According to LDA, La2CoSnO6 [Fm-3m] (at p = 5 GPa) has a net moment of 0.00 μB/atom. At the PBE0@PBE level, a 2D sheet of WSSe (+2% in-plane uniaxial strain perpendicular to the shortest lattice vector) shows a calculated smallest direct gap of 2.797 eV. At the HSE06@PBE level, Cd4SSe2Te [Pm] shows a calculated smallest direct gap of 0.953 eV. At the PBE+D3(BJ) level, BiSb3Te6 [R3m] (-2.4% strain applied along the [1-100] axis) shows a lattice constant a of 4.233 Å, a lattice constant c of 60.40 Å, a density of 7.014 g/cm³, a mean distance to the nearest neighbour of 3.032 Å, a shortest distance from Bi to its first shell of neighbours of 3.044 Å and a longest distance from Bi to its first shell of neighbours of 3.228 Å. According to GGA-PBE, MgZnO2 [P3m1] (remark: without LO-TO splitting) has a top optical phonon of 512 cm-1. According to LDA, CaHF [F-43m] has a volume of 12.4 Å³/atom. At the r²SCAN level, HfMo2N3 [C2/m] (C2/m order with 33% unlike pairs) shows an energy of formation of -0.83 eV/atom. At the GGA-PBE level, Fe2RuNi [P2/m] (at the lattice parameters of Fe2CoNi) shows a density of states within about 0.2 eV of the Fermi level of 1.365 states/eV per atom, a mean Fermi velocity of 2.564 10⁵ m/s, a spin polarisation near the Fermi level of 4.51 % and a largest spin moment on one atom of 1.976 μB. At the MACE-MPA-0+D3(BJ) (machine-learned potential) level, Al8Te3Se3S2 [P3m1] shows a bulk modulus of 29 GPa. At the PET-OMAD-S (machine-learned potential) level, TaNbP2 [Imm2] shows an energy of formation of -1.07 eV/atom. According to GFN1-xTB (tight binding), Nb [Fm-3m] has a volume of 19.2 Å³/atom. Measurements on Nb (Im-3m) find a volume of 18.07 Å³/atom (diffraction). At the r²SCAN level, Hf3Nb2N5 [R-3m] (+1% strain applied along the [1-100] axis) shows a density of states within about 0.2 eV of the Fermi level of 0.344 states/eV per atom, an energy relative to the unstrained cell of 1.285 meV/atom and a uniaxial stress, positive in tension of 3.544 GPa. According to GGA-PBE, CoCu3 [Cmmm] (under biaxial strain of +3% in the (001) plane) has a net moment of 0.35 μB/atom. According to GGA-PBEsol, Ag3Cu2NiSn2 [Amm2] ((010)-plane biaxial strain: -2.25%, cell clamped out of plane) has a calculated band gap of 0.00 eV. According to PET-MAD-S 1.6 (machine-learned potential), Li2PdAg [Fm-3m] has a volume of 14.0 Å³/atom. At the GGA-PBEsol level, BaSrPd4P4 [C2/m] (remark: doubtful: it includes the strain energy of another functional's geometry) shows an energy of formation of -0.90 eV/atom. According to GGA-PBE, ZrHfSe4 [P4/mmm] (remark: doubtful: it includes the strain energy of another functional's geometry) has an energy of formation of -1.01 eV/atom. According to HSE, matlockite-type SmOCl has a net moment of 1.67 μB/atom. At the GGA-PBE level, Mo3ReS5Se3 [P3m1] shows a calculated band gap of 0.00 eV. At the LDA level, FeRuNi2 [Fm-3m] (remark: not the ground state; doubtful) shows a volume of 11.1 Å³/atom. At the GGA-PBEsol level, FeCoNi [P3m1] (-1.5% strain applied along the [0001] axis) shows a density of states within about 0.2 eV of the Fermi level of 1.291 states/eV per atom, a mean Fermi velocity of 2.346 10⁵ m/s, a spin polarisation near the Fermi level of -60.59 %, a largest spin moment on one atom of 2.335 μB, an energy relative to the unstrained cell of 2.862 meV/atom and a uniaxial stress, positive in tension of -5.048 GPa. According to GGA-PBEsol, L10 NiFe [P4/mmm] (at p = 9 GPa) has a lowest optical phonon at the zone centre (negative if imaginary) of 225.9 cm⁻¹. At the GGA-PBE level, La2ScFeO6 [P-6m2] (at the lattice parameters of La2ScAlO6) shows a calculated band gap of 0.00 eV. According to LDA, Sn2HfZrO6 [P4/mmm] (remark: doubtful) has a mean electron mass of 0.24 m_e. According to GW (G₀W₀@PBE), ZnHgS2 [P-4m2] (on the lattice of CdHgS2) has a calculated smallest direct gap of 0.774 eV. According to GGA-PBE, NbN [Fm-3m] (at the lattice parameters of ZrN) has a bulk modulus of 177 GPa. Experimentally, unstrained NbN (Fm-3m) has a bulk modulus of 292 GPa (single crystal, from measured single-crystal elastic constants). At the GGA-PBEsol level, a 2D sheet of TiSSe (at the lattice parameters of HfSSe) shows an electron affinity of 5.49 eV. At the PBE0@PBE level, Ga4Te3Se [P-3m1] (P-3m1-type order, 17% pairs of dissimilar atoms) shows a calculated band gap of 1.33 eV. At the GGA-PBE level, CuPt-ordered Ga2PAs shows a lowest optical phonon at the zone centre (negative if imaginary) of 69.26 cm⁻¹. According to GGA-PBE, Rh2Cu [I4/mcm] (under biaxial strain of +1.5% in the (100) plane) has a lattice constant c of 4.651 Å, a density of 10.71 g/cm³, a mean distance to the nearest neighbour of 2.462 Å, a shortest distance from Cu to its first shell of neighbours of 2.325 Å, a longest distance from Cu to its first shell of neighbours of 2.568 Å and a strain normal to the (100) plane of -2.683 %. According to GGA-PBEsol, FePt [Pm-3m] (remark: not the ground state) has an energy of formation of -0.01 eV/atom. As measured, FePt (P4/mmm) has a formation enthalpy of -45.9 kJ/mol (give or take 0.02). According to PBEsol+D3, MgZn2O3 [Cm] (Cm-type order, 44% pairs of dissimilar atoms) has a calculated band gap of 1.48 eV. When MgZn2O3 (alloy, P63mc) is measured, the band gap is 3.99 eV (film, optical transmission).